Simulation summary

PbSnI4 (space group P2/m), sheet, 2 layers by PBEsol+D3 => valence band maximum below the vacuum level 5.92 eV
Ga2InSbAs2 (11-20) surface (space group P3m1, trigonal), thickness t = 4.3 Å by DFT-PBE => average nearest-neighbor distance ⟨d_NN⟩ 2.517 angstrom, geometric slab thickness excluding atomic radii 2.886 angstrom, separation of the closest pair of atoms 2.445 angstrom
NbTa2N3 (space group P-62c, hexagonal) by PET-MAD-S 1.6 (machine-learned potential) => lowest zone-center optical phonon frequency (negative if imaginary) 150.2 cm⁻¹
Li, (110) film, about 7 Å thick, with Ag for the outermost Li by DFT-PBEsol => WF 4.14 eV
zinc-blende CdS (110) surface, thickness t = 10.3 Å by DFT-PBEsol => average nearest-neighbor distance ⟨d_NN⟩ 2.479 angstrom, geometric slab thickness excluding atomic radii 8.536 angstrom, separation of the closest pair of atoms 2.444 angstrom
BaSr4O5 (space group Immm), neutral O vacancy (site 1 of 3), 30-atom cell, from the pure elements by PBEsol+D3(BJ) (remark: doubtful: it includes the strain energy of another functional's geometry) => ΔE_f 7.06 eV
SnAlCu6 (space group Pmm2, orthorhombic), neutral Al monovacancy, periodic cell with 32 atoms by DFT-PBEsol => mean density of states in a window of roughly ±0.4 eV centred on E_F 0.313 states/eV per atom
Hf4CN2 (space group I-4m2), As substituting for N (site 1 of 2), 1 in 10 by DFT-PBEsol => a-axis lattice constant 4.573 angstrom, lattice parameter c 9.251 angstrom, doped-site bond distance d_avg, averaged over the 6 nearest neighbours 2.482 angstrom, volume change per atom 3.906 %
Hf3Se2S3Te, sheet by DFT-r2SCAN (remark: doubtful: it includes the strain energy of another functional's geometry) => mixing enthalpy ΔH_mix with respect to Hf3Se5Te and Hf3S5Te in the same 2D structure -0.982 meV per atom
ZnHgCd3Te5 (010) surface (space group Cm, monoclinic), thickness t = 6.8 Å by DFT-PBEsol => EA 3.79 eV
TiZrFe2Bi2Pb2O12 (space group C2, monoclinic) by mBJ (remark: not the ground state; doubtful) => direction-averaged hole mass m_h (harmonic mean) 0.657 m_0
AgBa2O6I (space group Fm-3m, cubic), substitutional Br on the I site, 1/4 substitution by DFT-PBE (remark: doubtful: it includes the strain energy of another functional's geometry) => energy of substitution 2.01 eV
Pt2Si (10-10) surface (space group P-62m, hexagonal), thickness t = 5.6 Å by DFT-r2SCAN => average nearest-neighbor distance ⟨d_NN⟩ 2.370 angstrom, geometric slab thickness excluding atomic radii 4.033 angstrom, separation of the closest pair of atoms 2.347 angstrom
ZnTe, (10-10) surface slab, approximately 7 Å thick, with Se on the outermost Te sites by PBEsol+D3 => valence band maximum below the vacuum level 5.80 eV
AlB2-type MgB2, substitutional Cd on the Mg site, 1/8 substitution by DFT-PBE => mean density of states in a window of roughly ±0.4 eV centred on E_F 0.219 states/eV per atom
PdNb2S3Se3 (space group Cm) by r2SCAN+D3(BJ) => average volume per atom 20.5 Å3/atom
ordered AlP0.5Sb0.5 (11-20) surface (space group R3m, rhombohedral), thickness t = 4.1 Å by PET-MAD-S 1.6 (machine-learned potential) => surface energy γ 0.55 J/m²
hexagonal CoBaO3 by DFT-r2SCAN => mean density of states in a window of roughly ±0.4 eV centred on E_F 0.378 states/eV per atom, degree of spin polarisation around E_F -93.94 %, maximum site-projected spin moment 0.796 μ_B; vs experimental value: ordered moment = 0.53 μB (hexagonal, chains of face-sharing CoO6 octahedra, for Co, neutron powder diffraction)
HgCd2S2Se (space group P3m1, trigonal) by Stillinger-Weber (force field) => average volume per atom 25.8 Å3/atom
1T-SnSe2, two-dimensional (2D) nanosheet, 2-layer slab by r2SCAN+rVV10 => valence band maximum below the vacuum level 6.27 eV
ordered Si0.75Ge0.25 (space group Cc, monoclinic) by PET-OMAD-S (machine-learned potential) => ΔH_f 0.12 eV/atom
CaSrPCl (space group P4/mmm, tetragonal) by DFT-PBEsol => G_Hill 30.22 GPa, aggregate Young's modulus Y (VRH) 73.65 GPa, second-order elastic constant C11 70.72 GPa, second-order elastic constant C12 30.08 GPa, second-order elastic constant C13 11.86 GPa, second-order elastic constant C33 155.7 GPa
cubic ZrOS (001) surface, thickness t = 11.5 Å by DFT-PBE => average nearest-neighbor distance ⟨d_NN⟩ 2.192 angstrom, geometric slab thickness excluding atomic radii 9.880 angstrom, separation of the closest pair of atoms 1.907 angstrom
ordered Sn0.25Si0.75C (space group P3m1, trigonal) by DFT-HSE06 => theoretical E_g^dir 3.616 eV